First-principles data

Cs3TeH (Pm-3m) by SG4 => formation energy -0.62 eV/atom
Ca<sub>2</sub>MoO<sub>5</sub> (calcium molybdenum oxide) (C2, monoclinic) by PBEsol => bulk modulus 80 GPa
Mg<sub>2</sub>PdSi<sub>2</sub> (magnesium palladium silicide) (P4/mbm, tetragonal) by r2SCAN => volume 16.7 Å³/atom
Ta<sub>3</sub>Au<sub>2</sub> intermetallic (I4/mmm, tetragonal) by LDA => density of states within about 0.2 eV of the Fermi level 0.618 states/eV per atom
MoNi<sub>2</sub>Al intermetallic (P4/mmm, tetragonal) by LDA => volume 11.8 Å³/atom
In3Al3P2Sb4 (P3m1) by MACE-MPA-0 (machine-learned potential) => formation energy -0.18 eV/atom
Y2S3 (Fddd) by HSE06 => volume 26.0 Å³/atom; vs lab value: Y2S3 (P21/m): volume = 23.57 Å³/atom (293 K, diffraction)
La<sub>2</sub>InSi<sub>2</sub> (lanthanum indium silicide) (Immm, orthorhombic) by PET-MAD-S 1.6 (machine-learned potential) => shear modulus (Hill average) 34.26 GPa, Young's modulus (Hill average) 85.12 GPa, Poisson's ratio (Hill average) 0.242, longitudinal speed of sound in a polycrystal 4.124 km/s, transverse speed of sound in a polycrystal 2.405 km/s, elastic Debye temperature 271.0 K
PdPtAuCu<sub>2</sub> intermetallic (Cm, monoclinic) by r2SCAN => density of states within about 0.4 eV of the Fermi level 0.505 states/eV per atom, highest zone-centre vibration of the computed cell 204.3 cm⁻¹, energy of mixing from Pd2AuCu2 and Pt2AuCu2 in the C2/m structure -2.447 meV/atom
W<sub>2</sub>RuCu intermetallic (Cmmm, orthorhombic) by PET-OMAD-S (machine-learned potential) => bulk modulus 271 GPa
Y<sub>4</sub>GaAs<sub>5</sub> (yttrium gallium arsenide) (Imm2, orthorhombic) by OFR2 => volume 30.5 Å³/atom
Zn<sub>5</sub>SeTe<sub>4</sub> (I-4, tetragonal) by PBEsol (remark: doubtful) => static dielectric constant 11.4
NbAlMgSrO<sub>6</sub> (F-43m, cubic) by r2SCAN => volume 11.3 Å³/atom
RuCu<sub>7</sub> intermetallic (Fm-3m, cubic) by r2SCAN => density 9.579 g/cm³, mean distance to the nearest neighbour 2.557 Å, lattice constant a 7.234 Å, mean distance from the Ru site to its 12 nearest neighbours 2.557 Å
NaAgGa2Te4 (I-4), -2.25% biaxial strain in the (001) plane by PBEsol => volume 31.3 Å³/atom
TiRhGe (titanium rhodium germanide) (P6<sub>3</sub>/mmc, hexagonal) by PBEsol => phonon-limited resistivity at 300 K 20.8 μΩ cm